compound & space group & case & functional & remark & result & experimental value \\
\hline
ZrRuP & Pnma & (010) surface, 7.7 Å film & DFT-PBEsol & - & work function 4.18 eV & - \\
trigonal SSeSn & P3m1, trigonal & 2D slab, 4L & PBE+D3(BJ) & - & cleavage energy 0.35 J/m2 & - \\
cubic Au$_{2}$CaCd(110) surface & Fm$\bar{3}$m, cubic & film 7.3 angstroms in thickness & DFT (r2SCAN) & - & mean distance to the nearest neighbour 2.933 Å; distance between the film's outermost nuclei 5.193 Å; shortest distance between two atoms 2.896 Å & - \\
tetragonal Rh$_{2}$SnV(100) surface & I4/mmm, tetragonal & film 8.0 angstroms in thickness & DFT-PBEsol & - & magnetic moment 0.19 μB/atom & - \\
silicon (Si) & - & (001) slab, film thickness: 9.5 Å, termination: H & DFT-PBEsol & - & electron affinity 3.88 eV & - \\
Na2CeYSe4 & C2/m & - & PW91 & - & largest spin moment on one atom 0.873 μB & - \\
alpha-quartz silicon dioxide(0001) surface & - & film 7.3 angstroms in thickness & DFT-PBEsol & - & calculated band gap 3.58 eV & bulk SiO2 (quartz, P3121): band gap = 9.0 eV (approximate) \\
Mo$_{3}$Sn & - & slab cut parallel to the (0001) plane, thickness: approx. 9 Å & DFT (LDA) & - & work function 4.82 eV & - \\
triclinic Al$_{3}$Ga$_{2}$InN$_{6}$ & P1, triclinic & - & DFT-PBEsol & doubtful: it relaxed to a cell whose proportions differ from the given one's by over 8% & calculated band gap 1.98 eV & - \\
Zn2HfO4 & Fd-3m & neutral O vacancy, 28-atom cell & DFT-PBE & - & mean outward shift of the defect site's first shell of neighbours -0.176 Å; largest shift of a host atom 0.560 Å & - \\
HfSiC2 & P3m1 & (11-20) surface, 6.7 Å film & DFT (LDA) & - & electron affinity 2.94 eV & - \\
AlGaP$_{2}$ & - & slab cut parallel to the (11$\bar{2}$0) plane, ~8 Å thick ({110} of the parent cubic lattice) & DFT-PBE & - & electron affinity 4.28 eV & - \\
monoclinic InN$_{2}$Sc & Pm, monoclinic & V$_{Sc}^{×}$ (site 2 of 3), calculated in a cell of 24 atoms & HSE03 & - & calculated widest gap near the Fermi level 1.138 eV; calculated gap between filled and empty levels 0.000 eV; net spin moment of the cell 2.999 μB; largest spin moment on one atom 0.366 μB & - \\
trigonal BiCu$_{3}$Sn$_{2}$ & P$\bar{3}$m1, trigonal & - & PET-OMat-S (machine-learned potential) & - & elastic constant C44 33.01 GPa; Poisson's ratio (Hill average) 0.333 & - \\
Se & P3121 & neutral Li interstitial, under -1% of biaxial strain in the (0001) plane, 27-atom cell, from the pure elements & DFT-PBE & doubtful: it includes the strain energy of another functional's geometry & formation energy -0.47 eV & - \\
rhombohedral O$_{6}$PbRe$_{2}$ & R$\bar{3}$m, rhombohedral & - & MACE-MPA-0 (machine-learned potential) & - & formation energy -1.64 eV/atom & - \\
InGaAsBi & R3m & (11-20) surface, 4.4 Å film & DFT-PBEsol & - & ionization potential 4.72 eV & - \\
zinc(II) selenide (ZnSe) & - & (110) slab, film 8.0 angstroms in thickness & PBE+D3 & - & electron affinity 3.78 eV & electron affinity = 4.12 eV ((110) face, photoemission ionisation energy minus band gap) \\
trigonal Co$_{3}$Ge$_{2}$SiTi$_{3}$ & P3, trigonal & V$_{Ti}^{×}$, calculated in a cell of 27 atoms & DFT (r2SCAN) & - & density of states within about 0.4 eV of the Fermi level 0.643 states/eV per atom & - \\
C11b AlCr$_{2}$ & I4/mmm, tetragonal & Pb$_{Al}$, 1/9 substitution & DFT-PBEsol & doubtful: it includes the strain energy of another functional's geometry & substitution energy 2.47 eV & - \\
LiB4Ge & Pmmm & neutral Li-on-Ge antisite, 24-atom cell, from the pure elements & DFT (r2SCAN) & doubtful: it includes the strain energy of another functional's geometry & formation energy -2.08 eV & - \\
monoclinic AgSe(010) surface & C2/c, monoclinic & film 4.1 angstroms in thickness & DFT-PBE & - & work function 5.15 eV & - \\
orthorhombic NiPtSi$_{2}$(100) surface & Pmn2$_{1}$, orthorhombic & film 7.0 angstroms in thickness & DFT (r2SCAN) & doubtful: it includes the strain energy of another functional's geometry & surface energy 1.75 J/m2 & - \\
tetragonal Pb$_{4}$Se$_{5}$Sn & I4/mmm, tetragonal & - & DFT-PBE & - & shear modulus (Hill average) 27.70 GPa; Young's modulus (Hill average) 69.61 GPa; elastic constant C11 82.84 GPa; elastic constant C12 47.73 GPa; elastic constant C13 12.26 GPa; elastic constant C33 118.1 GPa & - \\